CaMgTe2Se8 (I-4), at 4 GPa by PBE => calculated energy band gap 0.0 eV
Ga4Se3S (P3m1), P3m1 order with 17% unlike pairs by LDA => calculated energy band gap 0.7 eV
Sc2InN3 (Immm), +4.5% shear strain between [100] and [010] by GLLB-SC => calculated energy band gap 2.7 eV
cubic CoSe2 by PBE => calculated energy band gap 0.0 eV [experimental value: band gap = 0 eV (a metal, no gap)]